First-principles data

In experiments on ZrNCl (R-3m), the volume is 17.29 Å³/atom (diffraction). HSE06+D3 predicts that ZrNCl (space group R-3m) has a volume of 16.6 Å³/atom.
DFT (r2SCAN) gives Ti5Si2C4 (space group P-3m1) (NM calculation) a volume of 11.5 Å³/atom.
DFT (r2SCAN) gives AcRhGe (space group P4/nmm) a volume of 25.4 Å³/atom.
DFT (PBEsol) gives PrGaO3 (space group R-3c) a volume of 11.5 Å³/atom.
Experiment gives TmCuSi (P63/mmc) a volume of 17.69 Å³/atom (diffraction). DFT (r2SCAN) gives TmCuSi (space group P63/mmc) a volume of 17.7 Å³/atom.
DFT (PBEsol) predicts that MgTc3Co3P4 (space group P-6m2) has a volume of 12.5 Å³/atom.
r²SCAN+rVV10 gives Ba2Sr(O2)3 (space group Immm) a volume of 15.4 Å³/atom.
In experiments on InCl (P213), the volume is 29.56 Å³/atom (diffraction). r²SCAN+rVV10 predicts that InCl (space group Cmcm) has a volume of 28.1 Å³/atom.
r²SCAN+rVV10 predicts that Ac2PoO2 (space group I4/mmm) has a volume of 25.1 Å³/atom.
DFT (r2SCAN) gives CaAc3H11 (space group R3m) a volume of 13.1 Å³/atom.
r²SCAN+rVV10 gives ThPd2GeSi (space group I4mm) a volume of 18.2 Å³/atom.
Experiment gives FeTe2 (Pnnm) a volume of 21.44 Å³/atom (diffraction). r²SCAN+rVV10 predicts that FeTe2 (space group Pa-3) has a volume of 23.6 Å³/atom.
r²SCAN+rVV10 predicts that CrB-type LaGa (space group Cmcm) has a volume of 27.6 Å³/atom.
BEEF-vdW gives LaCu4Al (space group Cmmm) a volume of 17.0 Å³/atom.
In the lab, Cd4OF6 (P42/nmc) shows a volume of 13.82 Å³/atom (293 K, diffraction). DFT (r2SCAN) gives Cd4OF6 (space group P42/nmc) a volume of 13.9 Å³/atom.
Experiment gives HfPt3 (P63/mmc) a volume of 15.83 Å³/atom (diffraction). DFT (r2SCAN) gives L12 HfPt3 (space group Pm-3m) (NM calculation) a volume of 16.0 Å³/atom.
r²SCAN+rVV10 gives Ag2ZrBr6 (space group R-3) a volume of 28.3 Å³/atom.
DFT (PBEsol) predicts that cristobalite-type PON (space group I212121) has a volume of 12.6 Å³/atom.
r²SCAN+rVV10 predicts that CaPt (space group Pm-3m) has a volume of 20.4 Å³/atom.
r²SCAN+rVV10 predicts that SrPbSnF6 (space group Aem2) has a volume of 16.0 Å³/atom.
DFT (r2SCAN) gives Si4O7(O2) (space group P1) (NM calculation) a volume of 14.8 Å³/atom.
When Li4TeO5 (P-1) is measured, the volume is 9.12 Å³/atom (diffraction). DFT (r2SCAN) predicts that Li4TeO5 (space group P-1) has a volume of 9.1 Å³/atom.
DFT (r2SCAN) gives Ir3Ge7 (space group Im-3m) a volume of 16.5 Å³/atom.
DFT (r2SCAN) gives AcPdBi2 (space group P4/nmm) a volume of 29.6 Å³/atom.
Experiment gives CuI (F-43m) a volume of 27.74 Å³/atom (diffraction). r²SCAN+rVV10 predicts that CuI (space group P-43m) has a volume of 25.9 Å³/atom.
DFT (r2SCAN) gives Na3VO4 (space group R3c) a volume of 13.9 Å³/atom.
DFT (r2SCAN) predicts that Tb2LuPt (space group Pnma) has a volume of 27.1 Å³/atom.
DFT (r2SCAN) gives TbNi3CuIn (space group R3m) a volume of 14.5 Å³/atom.
r²SCAN+rVV10 gives Pb3V2O8Cl2 (space group P2/c) a volume of 14.6 Å³/atom.
r²SCAN+rVV10 gives Pd7Au2Bi (space group C2/m) a volume of 16.0 Å³/atom.
r²SCAN+rVV10 gives Ge3O5F2 (space group Immm) a volume of 10.2 Å³/atom.
DFT (PBE) gives LaSi2 (space group P6/mmm) a volume of 21.7 Å³/atom.